Computed values

* cubic indium arsenide (F-43m, No. 216), +0.75% strain applied along the [111] axis: GGA-PBE lattice constant a 6.197 Å, density 5.297 g/cm³, mean distance to the nearest neighbour 2.681 Å, shortest distance from As to its first shell of neighbours 2.681 Å, longest distance from As to its first shell of neighbours 2.689 Å, mean transverse strain -0.176 %; vs observed: unstrained InAs (F-43m): a = 6.06 Å (300 K); unstrained InAs (sphalerite, F-43m): density 5.66 g/cm³
* NbTiV2Si4 (Pmmm), +2% biaxial strain in the (010) plane: GGA-PBEsol lattice constant a 3.480 Å, lattice constant b 4.195 Å, lattice constant c 7.610 Å, density 5.306 g/cm³, mean distance to the nearest neighbour 2.542 Å, shortest distance from Nb to its first shell of neighbours 2.658 Å
* lithium indium oxide (LiInO<sub>2</sub>) (P4/nmm, No. 129), (001)-plane biaxial strain: -0.75%: PBE+D3(BJ) lattice constant a 3.299 Å, lattice constant c 8.408 Å, density 5.580 g/cm³, mean distance to the nearest neighbour 1.985 Å, shortest distance from In to its first shell of neighbours 1.975 Å, longest distance from In to its first shell of neighbours 2.368 Å
* KHg4As3 (P4/mmm): GGA-PBE (remark: doubtful) lattice constant a 5.263 Å, lattice constant c 7.812 Å
* TaSnS<sub>4</sub>, freestanding sheet, -1.5% in-plane uniaxial strain perpendicular to the shortest lattice vector: GGA-PBEsol lattice constant a 3.511 Å, lattice constant b 6.330 Å, mean distance to the nearest neighbour 2.474 Å, height between the outermost atoms 2.904 Å, shortest distance from S to its first shell of neighbours 2.439 Å, longest distance from S to its first shell of neighbours 2.606 Å
* Pd<sub>2</sub>Au (P6<sub>3</sub>/mmc, No. 194), at 6 GPa: GGA-PBEsol lattice constant a 4.467 Å, lattice constant c 5.275 Å, density 14.93 g/cm³, mean distance to the nearest neighbour 2.598 Å, mean distance from the Pd site to its first shell of neighbours 2.817 Å
* ordered Ge<sub>0.9</sub>Si<sub>0.1</sub> (R3m, No. 160): LDA lattice constant a 3.961 Å, lattice constant c 48.49 Å, density 5.155 g/cm³, mean distance to the nearest neighbour 2.418 Å
* Co2PF (R-3m): GGA-PBEsol lattice constant a 2.681 Å, lattice constant c 19.48 Å, density 6.896 g/cm³, mean distance to the nearest neighbour 2.216 Å
* KTi2CP (P4mm): GGA-PBEsol lattice constant a 4.030 Å, lattice constant c 6.613 Å, density 2.750 g/cm³, mean distance to the nearest neighbour 2.309 Å
* Ru<sub>3</sub>RhCo<sub>2</sub>Al<sub>6</sub> (Cm, No. 8): GGA-PBEsol lattice constant a 8.308 Å, lattice constant b 5.845 Å, lattice constant c 6.565 Å, density 7.544 g/cm³, mean distance to the nearest neighbour 2.505 Å, β of the conventional cell 108.7 °
* RuCrCN (R3m, No. 160), at 5 GPa: GGA-PBE lattice constant a 3.012 Å, lattice constant c 14.50 Å, density 7.830 g/cm³, mean distance to the nearest neighbour 1.985 Å, mean distance from the Ru site to its 6 nearest neighbours 2.182 Å
* LuYZrTa (Pmm2, No. 25), (001)-plane biaxial strain: -1.5%: r²SCAN lattice constant a 3.205 Å, lattice constant b 5.069 Å, lattice constant c 5.981 Å, density 9.162 g/cm³, mean distance to the nearest neighbour 3.064 Å, shortest distance from Y to its first shell of neighbours 3.179 Å
* Bi<sub>2</sub>RuFeO<sub>6</sub> (R3, No. 146), (0001)-plane biaxial strain: -2%: GGA-PBEsol lattice constant a 5.506 Å, lattice constant c 13.82 Å, density 9.214 g/cm³, mean distance to the nearest neighbour 2.054 Å, shortest distance from Ru to its first shell of neighbours 2.009 Å, longest distance from Ru to its first shell of neighbours 2.018 Å
* CaCu5-type LaCo<sub>5</sub> (P6/mmm, No. 191), (11-20)-plane biaxial strain: +1.6%: GGA-PBEsol lattice constant a 4.961 Å, lattice constant c 3.988 Å, density 8.632 g/cm³, mean distance to the nearest neighbour 2.490 Å, shortest distance from Co to its first shell of neighbours 2.412 Å, longest distance from Co to its first shell of neighbours 2.513 Å; vs observed: unstrained LaCo5 (CaCu5 type, P6/mmm): density 7.983 g/cm³ (X-ray density); unstrained LaCo5 (P6/mmm): a = 5.12, c = 3.98 Å
* nickel monosilicide (NiSi) (Pmmn, No. 59), at 12 GPa: GGA-PBE lattice constant a 2.905 Å, lattice constant b 3.250 Å, lattice constant c 4.655 Å, density 6.557 g/cm³, mean distance to the nearest neighbour 2.327 Å, shortest distance from Ni to its first shell of neighbours 2.327 Å; vs observed: NiSi (Pmmn): a = 3.027 Å (powder XRD, on the paper's own axes); NiSi (orthorhombic, Pnma) at ambient pressure: density 5.97 g/cm³ (calculated from X-ray lattice constants)
* ordered Sn<sub>0.25</sub>Si<sub>0.25</sub>Ge<sub>0.5</sub> (R3m, No. 160): GGA-PBE lattice constant a 4.173 Å, lattice constant c 20.52 Å, density 4.701 g/cm³, mean distance to the nearest neighbour 2.489 Å, shortest distance from Ge to its first shell of neighbours 2.414 Å, longest distance from Ge to its first shell of neighbours 2.687 Å